{"compound": "RuTeSe", "space_group": "P213", "method": "PBE0", "calculated band-gap energy [eV]": 1.81}
{"compound": "Sb2SeTe2", "space_group": "R3m", "system": "sheet, 2 layers", "method": "HSE06@PBE", "calculated band-gap energy [eV]": 0.60, "lab value": "bulk Sb2SeTe2 (R-3m): band gap = 0.34 eV (296 K, optical transmission)"}
{"compound": "VReSi4", "space_group": "C2/m, no. 12", "system": "(100)-oriented surface, slab thickness = 11.6 Å", "method": "PBE", "calculated band-gap energy [eV]": 0.00}
{"compound": "WSeTe", "space_group": "P-3m1, no. 164", "method": "HSE06@PBE", "calculated band-gap energy [eV]": 0.95}
{"compound": "pyrite-type PdSe2", "system": "(001)-oriented surface, slab thickness = 6.3 Å", "method": "PBEsol", "calculated band-gap energy [eV]": 0.00, "lab value": "bulk PdSe2 (layered pentagonal, Pbca): band gap = 0.49 eV (300 K, photoconductor spectral response)"}
{"compound": "Sc2O3", "space_group": "R-3c, no. 167", "method": "HSE06", "calculated band-gap energy [eV]": 6.07, "lab value": "Sc2O3 (Ia-3): band gap = 6.0 eV (approximate)"}
{"compound": "LiAg2", "space_group": "P-3m1, no. 164", "method": "RPBE", "calculated band-gap energy [eV]": 0.00}
{"compound": "ordered Hg0.5Zn0.5Se0.5Te0.5", "space_group": "P3m1, no. 156", "method": "HSE06+D3(BJ)", "calculated band-gap energy [eV]": 0.61}
{"compound": "Na6ZnSe3S", "space_group": "P63mc, no. 186", "method": "HSE06@PBE", "calculated band-gap energy [eV]": 2.83}
{"compound": "Sc2Ti2O7", "space_group": "C2/m", "method": "PBE0", "calculated band-gap energy [eV]": 6.14}
{"compound": "SnSb", "space_group": "P4/mmm, no. 123", "system": "(110)-oriented surface, slab thickness = 8.7 Å", "method": "PW91", "calculated band-gap energy [eV]": 0.00, "lab value": "bulk SnSb (alloy, R-3m): band gap = 0 eV (metallic, no gap)"}
{"compound": "zinc-blende GaAs", "space_group": "F-43m, no. 216", "system": "(110)-oriented surface, slab thickness = 8.0 Å", "method": "HSE06@PBE", "calculated band-gap energy [eV]": 1.65, "lab value": "bulk GaAs (zincblende, F-43m): band gap = 1.4 eV"}
{"compound": "ordered Ga0.6Al0.4As", "space_group": "Imm2, no. 44", "system": "(100)-oriented surface, slab thickness = 8.1 Å", "method": "rSCAN", "calculated band-gap energy [eV]": 1.41, "lab value": "Ga0.6Al0.4As (alloy, F-43m): band gap = 1.92 eV (film, 296 K, band-edge photoluminescence peak energy, composition by AES)"}
{"compound": "γ''-Ni3Nb", "system": "(100)-oriented surface, slab thickness = 5.5 Å", "method": "PBEsol", "calculated band-gap energy [eV]": 0.00}
{"compound": "Ga2AlP3", "space_group": "P3m1", "system": "(11-20) surface, 3.9 Å film", "method": "PBE", "calculated band-gap energy [eV]": 2.02}
{"compound": "CdI2-type HfS2", "system": "two-dimensional (2D) nanosheet, 5-layer", "method": "MS2", "calculated band-gap energy [eV]": 1.19, "lab value": "bulk HfS2 (P-3m1): band gap = 1.96 eV (indirect)"}
{"compound": "CsRbIn2Br3F3", "space_group": "R3m, no. 160", "method": "PBEsol0", "calculated band-gap energy [eV]": 3.88}
{"compound": "alpha-CsHF2", "space_group": "I4/mcm", "system": "(100) surface, 12.2 Å film", "method": "PBEsol", "calculated band-gap energy [eV]": 6.40}
{"compound": "anti-CdCl2-type Cs2O", "space_group": "R-3m", "system": "(11-20) surface, 4.1 Å film", "method": "optB88-vdW", "calculated band-gap energy [eV]": 0.75, "lab value": "Cs2O (R-3m): band gap = 2.0 eV (n-type)"}
{"compound": "Li3PS4", "space_group": "I-42m, no. 121", "method": "GW (G0W0@PBEsol)", "calculated band-gap energy [eV]": 4.41}
{"compound": "Si2GeN4", "space_group": "P21/m, no. 11", "system": "(010)-oriented surface, slab thickness = 5.9 Å", "method": "PBE0@PBE", "calculated band-gap energy [eV]": 3.73}
{"compound": "PtPd2Hg", "space_group": "C2/m, no. 12", "system": "(010)-oriented surface, slab thickness = 8.7 Å", "method": "vdW-DF-C09", "calculated band-gap energy [eV]": 0.00}
{"compound": "NaGaBr4", "space_group": "Cmcm, no. 63", "method": "PBE0", "calculated band-gap energy [eV]": 5.16}
{"compound": "ordered In0.5Ga0.5O", "space_group": "P3m1, no. 156", "method": "PBE+D3(BJ)", "calculated band-gap energy [eV]": 0.00}